Mg7MnO8 [P4/mmm] (-0.5% uniaxial strain along [110]) was studied in DFT-PBEsol, where its volume equals 10 Å³/atom.
TiBi2AlO6 [R3] was studied in MACE-MPA-0 (machine-learned potential), where its volume equals 12 Å³/atom.
IrPtGe2Si2 [R-3m] was studied in DFT-PBEsol, where its volume equals 17 Å³/atom.
Mo4Co3Ir [Pmm2] (at 4 GPa) was studied in DFT-r2SCAN, where its volume equals 13 Å³/atom.
Within DFT-HSE06, LaCoGe3 [I4mm] is found to have a volume of 18 Å³/atom. In experiments on LaCoGe3 (I4mm), the volume is 18.67 Å³/atom (diffraction).
Within PET-OMAD-S (machine-learned potential), SnSi5C6 [R3] (-2% uniaxial deformation along [0001]) is found to have a volume of 11 Å³/atom.
Within vdW-DF-cx, LiAg3 [Pm-3m] is found to have a volume of 16 Å³/atom.
Within DFT-HSE06, Sr2NbO4 [I4/mmm] is found to have a volume of 14 Å³/atom.
cytosine monohydrate (C4H7N3O2) was studied in SevenNet-0+D3(BJ) (machine-learned potential), where its volume equals 9 Å³/atom. In the lab, C4H7N3O2 (P21/c) shows a volume of 8.76 Å³/atom (90 K, diffraction).
WCr2PtN [P4/mmm] was studied in DFT-r2SCAN, where its volume equals 13 Å³/atom.
BaSc2FeO6 [R-3] was studied in MACE-MPA-0 (machine-learned potential), where its volume equals 15 Å³/atom.
Within WC, CdMnAu2 [Fm-3m] is found to have a volume of 17 Å³/atom.